Computed values

SrLaPd2 [P4/mmm]
functional: r²SCAN+SOC
atomic volume: 25.4 Å^3/atom

AlGa₂In₃P₆ [C222, #21]
functional: r2SCAN
directionally averaged hole effective mass (harmonic mean): 0.232 m₀

Al3GaPAsSb2 [Amm2]
functional: HSE03
directionally averaged hole effective mass (harmonic mean): 0.201 m₀
excess enthalpy over a mechanical mixture of Amm2 Ga₄PAsSb₂ and Amm2 Al₄PAsSb₂: 5.958 meV per atom

GaMg₃Sr [Cmcm, #63]
functional: r2SCAN
density of states within about 0.4 eV of the Fermi energy: 0.523 states/eV per atom
Γ-point frequency of the computational cell's topmost phonon branch: 269.0 cm⁻¹

AgSr₂LiO₄ [P4/mmm, #123]
functional: PBEsol
atomic volume: 13.6 Å^3/atom

HgAuCsTe₂ [Cmme, #67]
functional: HSE06
density: 6.697 g/cm³
⟨d_NN⟩: 2.935 Å
a-axis lattice constant: 7.344 Å
lattice constant b: 14.74 Å
lattice parameter c: 7.199 Å
average Hg-site bond length (4 nearest neighbors): 2.885 Å

Ag₂AsS₃ [Imm2, #44], -4.5% (100) biaxial strain
functional: PBEsol
remark: doubtful
E_strain: 23.02 meV per atom

In3GaP4 [Pm]
functional: HSE06
theoretical direct band gap: 1.475 eV
experimental value: In0.75Ga0.25P (P63mc): band gap = 1.6 eV (nanostructure, 10 K, photoluminescence assigned to band-to-band emission)

Sn₂Rh₃Sr [P6mm, #183], with the lattice vectors of CaRh₃Sn₂
functional: r2SCAN
ρλ figure of merit for c-axis transport: 7.188 10⁻¹⁶ Ω m²

BiScO₃ [Cc, #9], +1.5% (001) biaxial strain
functional: PBE0
theoretical band gap: 4.76 eV

Ag₅Sc [P4/mmm, #123]
functional: PBEsol
density of states within about 0.2 eV of the Fermi energy: 0.415 states/eV per atom

PdSb₂ [Pnnm, #58]
functional: optB88-vdW
theoretical band gap: 0.00 eV
experimental value: PdSb2 (Pa-3): band gap = 0 eV (a metal, no gap)

Zn₅S₂SeTe₂ [Cm, #8]
functional: LDA
theoretical direct band gap: 0.926 eV

B2 CuTi [Pm3̄m, #221], with the lattice vectors of TiRu
functional: PBEsol
magnetization M: 0.00 μ_B/atom

Zn₅Mg₂STe₆ [R3m, #160]
functional: r2SCAN
remark: without LO-TO splitting
highest phonon wavenumber at q = 0 (without LO–TO splitting): 314 cm⁻¹

Cu2Hg2In2Te3S3 [P1]
functional: MACE-MPA-0 (machine-learned potential)
E_f: -0.29 eV/atom

VZrTaN₃ [P6̄, #174]
functional: r²SCAN+SOC
theoretical band gap: 0.00 eV

Zn₂CdSe₃ [P3m1, #156]
functional: QSGW
theoretical band gap: 2.45 eV

Sn₃SSeTe [P3m1, #156]
functional: HLE17
theoretical direct band gap: 0.262 eV

Ga₂Mn₂LaC [P4/mmm, #123]
functional: r2SCAN
atomic volume: 16.1 Å^3/atom

Zn₃Be₂S₂Te₃ [R3m, #160]
functional: PET-OMat-S (machine-learned potential)
remark: without LO-TO splitting
highest phonon wavenumber at q = 0 (without LO–TO splitting): 496 cm⁻¹

wolframite-type NbScO₄
functional: PBEsol
remark: without LO-TO splitting
highest phonon wavenumber at q = 0 (without LO–TO splitting): 808 cm⁻¹

AlAsO₄ [Cmmm, #65]
functional: LDA
E_f: -2.32 eV/atom
experimental value: AlAsO4 (P3121): formation enthalpy = -1431.1 kJ/mol (298.15 K)

B5N4P [I-4], +2.4% uniaxial strain along [001], other dimensions held
functional: r2SCAN
E_strain: 7.595 meV per atom
uniaxial stress σ (positive in tension): 14.97 GPa